Calculated properties

formula & space group & system & experiment & method & remark & result \\
\hline
C14 ZrOs$_2$ & - & +1.2% (0001) biaxial strain & - & LAK & - & density of electronic states g(E) within roughly 0.4 eV on either side of the Fermi level 0.859 states/eV per atom \\
cubic SrHg & Pm$\bar{3}$m, cubic & cell parameters taken from CaHg & - & DFT (PBE) & - & density of electronic states g(E) within roughly 0.2 eV on either side of the Fermi level 0.559 states/eV per atom; average Fermi velocity 6.834 10⁵ m/s; Voigt–Reuss–Hill shear modulus 23.66 GPa; Hill Young's modulus E$_H$ 62.45 GPa; elastic stiffness coefficient c$_{11}$ 76.76 GPa; elastic stiffness coefficient c$_{12}$ 48.31 GPa \\
cubic CuCr$_4$VS$_8$ & F$\bar{4}$3m, cubic & +1.5% (001) biaxial strain & - & DFT (PBE) & not the ground state & calculated band-gap energy 0.39 eV \\
monoclinic CoCl$_2$ & C2/m, monoclinic & - & CoCl2 (R-3m): formation enthalpy -1.12 eV/atom (298 K) & PBE+D2 & not the ground state; doubtful: it includes the strain energy of another functional's geometry & formation energy from the elements -0.58 eV atom⁻¹ \\
La2Ti2O7 & Cmc21 & - & La2Ti2O7 (monoclinic perovskite, P21): band gap 3.8 eV & r²SCAN0 & - & calculated minimum direct energy gap 5.744 eV \\
orthorhombic TaSiCSn & Pmm2, orthorhombic & - & - & DFT (PBE) & - & density of electronic states g(E) within roughly 0.2 eV on either side of the Fermi level 0.618 states/eV per atom \\
monoclinic Sr$_2$RuNbO$_6$ & C2/m, monoclinic & +1.6% (001) biaxial strain & - & RPBE & - & density of electronic states g(E) within roughly 0.2 eV on either side of the Fermi level 0.328 states/eV per atom; DOS spin polarization near E$_F$ -82.08 %; maximum local spin moment 0.722 Bohr magnetons \\
monoclinic W$_2$MoReTe$_8$ & Pm, monoclinic & under uniaxial strain of +1.6% in the [100] direction & - & PBE+D3(BJ) & - & density of electronic states g(E) within roughly 0.4 eV on either side of the Fermi level 0.372 states/eV per atom; strain energy per atom 2.699 meV/atom; σ (uniaxial, tension positive) 2.256 GPa \\
Li2CdSnSi2 & R3m & - & - & DFT (PBE) & - & formation energy from the elements -0.05 eV atom⁻¹ \\
trigonal Au$_2$Cu & P$\bar{3}$m1, trigonal & +0.75% (0001) biaxial strain & - & r²SCAN+D4 & - & density of electronic states g(E) within roughly 0.2 eV on either side of the Fermi level 0.273 states/eV per atom; average Fermi velocity 11.98 10⁵ m/s \\
monoclinic NaZnO$_4$ & P2/m, monoclinic & - & - & PBE+D3(BJ) & doubtful: the average over energy may be far from the value at the Fermi level itself, and can even change the other way & density of electronic states g(E) within roughly 0.2 eV on either side of the Fermi level 0.750 states/eV per atom \\
Y2ScInN4 & R3m & - & - & DFT-LDA & - & average electron effective mass 0.37 m₀ \\
NiPS$_3$ & - & isolated sheet & - & DFT-LDA & not the ground state & density of electronic states g(E) within roughly 0.2 eV on either side of the Fermi level 0.693 states/eV per atom; maximum local spin moment 0.000 Bohr magnetons \\
Sb4As3I3 & C2/m & -2% biaxial strain in the (001) plane & - & DFT-LDA & - & density of electronic states g(E) within roughly 0.2 eV on either side of the Fermi level 0.454 states/eV per atom; strain energy per atom 4.087 meV/atom; average in-plane stress (tensile positive) -0.996 GPa \\
trigonal Hf$_3$S$_4$Se$_2$ & P3m1, trigonal & - & - & DFT-LDA & - & calculated minimum direct energy gap 1.179 eV \\
tetragonal Na$_2$Zn$_2$SiSe & P4mm, tetragonal & - & - & PET-OMAD-S (machine-learned potential) & - & volume per atom 20.4 Å3/atom \\
Ag3LiS2 & Ibam & - & - & DFT (PBEsol) & - & formation energy from the elements -0.36 eV atom⁻¹ \\
orthorhombic CoB & Pnma, orthorhombic & under uniaxial strain of -1.2% in the [100] direction & CoB (Pnma): a = 5.243, b = 3.037, c = 3.948 Å (diffraction, on the paper's own axes); unstrained CoB (Pnma): density 7.323 g/cm³ (X-ray) & DFT (PBEsol) & - & unit cell dimension a 5.034 angstrom; cell parameter along the b axis 3.067 angstrom; unit-cell edge length c 3.904 angstrom; crystal density 7.686 g/cm^3; mean nearest-neighbour (NN) spacing 1.954 angstrom; d$_{min}$(B–first shell) 1.853 angstrom \\
tetragonal LaCuCoGe$_2$ & I$\bar{4}$m2, tetragonal & - & - & DFT (PBEsol) & - & net magnetization 0.19 Bohr magnetons per atom \\
LiAlCl4 & P-42c & - & LiAlCl4 (orthorhombic oP12, defect wurtz-stannite type, Pmn21): highest zone-centre phonon 523 cm⁻¹ (powder, FT-Raman) & PET-OMat-S (machine-learned potential) & without LO-TO splitting & highest Γ-point phonon frequency 496 cm^-1 \\
HfSn3O8 & P-42m & at 2 GPa & - & SCAN & - & volume per atom 11.0 Å3/atom \\
trigonal MgZnO$_2$ & P$\bar{3}$m1, trigonal & under uniaxial strain of +2.4% in the [11$\bar{2}$0] direction & - & PET-MAD-S 1.6 (machine-learned potential) & without LO-TO splitting & highest Γ-point phonon frequency 662 cm^-1 \\
cubic Te & Pm$\bar{3}$m, cubic & - & - & SCAN & - & density of electronic states g(E) within roughly 0.2 eV on either side of the Fermi level 0.532 states/eV per atom; average Fermi velocity 16.56 10⁵ m/s \\
trigonal PbHgSe$_2$ & P3m1, trigonal & - & - & PET-OMat-S+D3(BJ) (machine-learned potential) & - & volume per atom 31.9 Å3/atom \\
cubic Fe$_7$Ru & Im$\bar{3}$m, cubic & - & - & MACE-MPA-0 (machine-learned potential) & - & lowest optical phonon frequency at Γ (imaginary shown as negative) 142.2 cm^-1 \\
rhombohedral Fe$_2$OSe & R$\bar{3}$m, rhombohedral & - & - & DFT (PBE) & - & calculated band-gap energy 0.00 eV \\
hexagonal Lu$_2$InGaO$_6$ & P$\bar{6}$m2, hexagonal & - & - & DFT (PBEsol) & doubtful & calculated minimum direct energy gap 2.568 eV \\
trigonal La$_2$YSc$_3$O$_9$ & P$\bar{3}$m1, trigonal & - & - & DFT (PBE) & - & harmonic mean of the directional hole effective masses 1.100 m₀ \\
Ag2Cd & I4/mmm & +0.75% biaxial strain in the (001) plane & - & DFT (PBEsol) & - & out-of-plane strain ε$_⊥$ for the (001) orientation -0.953 % \\
AgCoAl & I4mm & +4.5% biaxial strain in the (001) plane & - & DFT (PBE) & - & density of electronic states g(E) within roughly 0.2 eV on either side of the Fermi level 0.516 states/eV per atom; strain energy per atom 25.04 meV/atom; average in-plane stress (tensile positive) 6.037 GPa \\
monoclinic PbGe$_9$ & Cm, monoclinic & - & - & PET-OMAD-S (machine-learned potential) & - & lowest optical phonon frequency at Γ (imaginary shown as negative) 36.87 cm^-1 \\
hexagonal WReS$_2$Te$_2$ & P$\bar{6}$m2, hexagonal & - & - & r2SCAN meta-GGA & - & density of electronic states g(E) within roughly 0.2 eV on either side of the Fermi level 0.399 states/eV per atom \\